DFT results

| crystal | symmetry | system | functional | remark | result | measured |
|---|---|---|---|---|---|---|
| NbYO$_4$ | #4 | - | DFT-PBE | - | lattice constant a 5.243 Å; lattice constant b 5.221 Å; lattice constant c 5.427 Å; density 5.552 g/cm³; mean distance to the nearest neighbour 2.018 Å; β of the conventional cell 98.31 ° | NbYO4 (β-fergusonite, C2/c): density 5.57 g/cm³ (calculated from cell) |
| Zn$_5$CdS$_6$ | #156 | - | DFT-PBE | - | lattice constant a 3.899 Å; lattice constant c 19.26 Å | - |
| WTaS$_3$Se | #156 | - | PBE+D3(BJ) | - | lattice constant a 3.260 Å; lattice constant c 12.18 Å | - |
| Ti$_3$ZrSi$_4$ | #6 | W$_\text{Zr}$, site fraction 1/4 | DFT (LDA) | - | lattice constant a 4.996 Å; lattice constant b 3.629 Å; lattice constant c 6.492 Å; mean distance from the doped site to its 7 nearest neighbours 2.612 Å; change in volume per atom -1.740 % | - |
| AlPO$_4$ | #82 | biaxially strained by -1.5% in the (001) plane | DFT-PBEsol | - | lattice constant a 4.961 Å; lattice constant c 7.458 Å | unstrained AlPO4 (I-4): a = 4.85, c = 6.6 Å (diffraction) |
| Ti | Cmcm | - | DFT-PBE | - | lattice constant a 2.932 Å; lattice constant b 5.084 Å; lattice constant c 4.642 Å; density 4.596 g/cm³; mean distance to the nearest neighbour 2.872 Å; mean distance from Ti to its 12 nearest neighbours 2.903 Å | Ti (P63/mmc): density 4.5 g/cm³ (wire) |
| SnSi3O8 | P2/m | N substituting for O (site 4 of 4), 12.5% N | DFT-PBE | - | lattice constant a 4.358 Å; lattice constant b 2.840 Å; lattice constant c 8.969 Å; mean distance from the doped site to its 3 nearest neighbours 1.974 Å; change in volume per atom 1.705 % | - |
| MoW$_3$S$_4$Se$_4$ | #1 | - | PBE+D3(BJ) | - | lattice constant a 3.217 Å; lattice constant b 5.567 Å; lattice constant c 12.88 Å | - |
| A15 InNb$_3$ | - | Cd$_\text{In}$, site fraction 1/8 | DFT-PBEsol | - | lattice constant a 5.254 Å; mean distance from the doped site to its 12 nearest neighbours 2.938 Å; change in volume per atom -0.167 % | - |
| Sn2Si5Ge7 | Cm | In substituting for Si (site 3 of 3), 1 in 10 | DFT-r2SCAN | - | lattice constant a 7.033 Å; lattice constant b 28.54 Å; lattice constant c 4.048 Å; mean distance from the doped site to its 4 nearest neighbours 2.609 Å; change in volume per atom 1.939 % | - |
| CoNiGeSi | Pmc21 | - | DFT-PBEsol | - | lattice constant a 3.218 Å; lattice constant b 5.814 Å; lattice constant c 5.228 Å; density 7.413 g/cm³; mean distance to the nearest neighbour 2.281 Å; shortest distance between two atoms 2.268 Å | - |
| ZrSc$_2$As$_2$Se$_2$ | #47 | - | DFT-PBEsol | - | lattice constant a 5.335 Å; lattice constant b 5.352 Å; lattice constant c 5.365 Å | - |
| lithium cobalt oxide (LiCoO2) | P4/mmm, No. 123 | F_O (next to 2 Co and 4 Li), 25% F | DFT-PBE | doubtful | lattice constant a 2.864 Å; lattice constant c 4.377 Å; mean distance from the doped site to its 6 nearest neighbours 2.182 Å; change in volume per atom 9.429 % | - |
| Pt$_2$SnS$_3$Se$_3$ | #8 | - | PBE+D3(BJ) | - | lattice constant a 12.38 Å; lattice constant b 3.703 Å; lattice constant c 8.185 Å; density 7.526 g/cm³; mean distance to the nearest neighbour 2.452 Å; β of the conventional cell 97.84 ° | - |
| Fe$_2$B | #140 | C$_\text{B}$, 6.25% C-doped | DFT-PBEsol | - | lattice constant a 4.972 Å; lattice constant c 4.168 Å; mean distance from the doped site to its 10 nearest neighbours 2.115 Å; change in volume per atom -0.207 % | - |
| Rh$_3$Ru$_7$ | #187 | - | DFT-PBEsol | - | lattice constant a 2.694 Å; lattice constant c 21.33 Å | - |
| MoGeSi | I4mm | Ga substituting for Si, 1 in 9 | DFT-PBEsol | - | lattice constant a 3.248 Å; lattice constant c 8.055 Å; mean distance from the doped site to its 10 nearest neighbours 2.686 Å; change in volume per atom 0.650 % | - |
| L21 InCu$_2$Lu | - | Al$_\text{In}$, site fraction 1/8 | DFT-PBE | - | lattice constant a 6.541 Å; mean distance from the doped site to its 8 nearest neighbours 2.709 Å; change in volume per atom -0.986 % | - |
| MgZn3O4 | P3m1 | - | DFT-PBEsol | - | lattice constant a 3.249 Å; lattice constant c 10.35 Å | - |
| rhombohedral GeTe | - | - | DFT-PBEsol | - | lattice constant a 4.156 Å; lattice constant c 10.43 Å; density 6.397 g/cm³; mean distance to the nearest neighbour 2.831 Å; shortest distance between two atoms 2.831 Å | a = 4.163 Å (powder X-ray diffraction), density 6.14 g/cm³ |
| AlBNP | #187 | - | PBE+D3(BJ) | - | lattice constant a 3.163 Å; lattice constant c 6.492 Å | - |
| C | Fd-3m | - | DFT-PBEsol | - | lattice constant a 3.554 Å; density 3.555 g/cm³; mean distance to the nearest neighbour 1.539 Å; shortest distance between two atoms other than H 1.539 Å | a = 3.56 Å (diamond), density 3.51 g/cm³ (diamond, 298 K, type I) |
| FeSeS | #31 | - | DFT-PBEsol | - | lattice constant a 3.447 Å; lattice constant b 4.557 Å; lattice constant c 5.518 Å; density 6.393 g/cm³; mean distance to the nearest neighbour 2.246 Å; shortest distance between two atoms 2.214 Å | - |
| ZnN2O6 | Pa-3 | In substituting for Zn, 1 in 4 | DFT-PBEsol | - | lattice constant a 7.526 Å; mean distance from the doped site to its 6 nearest neighbours 2.191 Å; change in volume per atom 1.251 % | - |
| AlCoFe$_2$ | #123 | - | DFT-PBEsol | - | lattice constant a 2.709 Å; lattice constant c 6.175 Å; density 7.242 g/cm³; mean distance to the nearest neighbour 2.436 Å; shortest distance between two atoms 2.411 Å | - |
| Ta$_2$BaO$_6$ | #55 | Cl$_\text{O}$ (site 2 of 3), 8.33% Cl-doped | DFT-PBEsol | - | lattice constant a 6.133 Å; lattice constant b 11.14 Å; lattice constant c 3.936 Å; mean distance from the doped site to its 2 nearest neighbours 2.556 Å; change in volume per atom 8.143 % | - |
| β-tin Si | #141 | - | DFT-PBEsol | - | lattice constant a 4.764 Å; lattice constant c 2.647 Å | - |
| ScBN$_2$ | #156 | - | DFT-PBEsol | - | lattice constant a 3.043 Å; lattice constant c 4.969 Å; density 3.492 g/cm³; mean distance to the nearest neighbour 1.686 Å; mean distance from Sc to its 4 nearest neighbours 2.004 Å | - |
| Sc$_3$Y$_2$N$_5$ | #12 | - | DFT-PBEsol | - | lattice constant a 10.86 Å; lattice constant b 3.282 Å; lattice constant c 8.048 Å | - |
| WHfAg$_2$S$_6$ | #146 | - | DFT-PBE | - | lattice constant a 6.453 Å; lattice constant c 17.13 Å | - |
| MoWS$_3$Se | #156 | - | PBE+D3(BJ) | - | lattice constant a 3.181 Å; lattice constant c 12.27 Å | - |
| GaIn$_2$Sb$_3$ | #6 | Te$_\text{Sb}$ (site 2 of 6), site fraction 1/12 | DFT-r2SCAN | - | lattice constant a 7.913 Å; lattice constant b 4.562 Å; lattice constant c 11.16 Å; mean distance from the doped site to its 4 nearest neighbours 2.908 Å; change in volume per atom 1.486 % | - |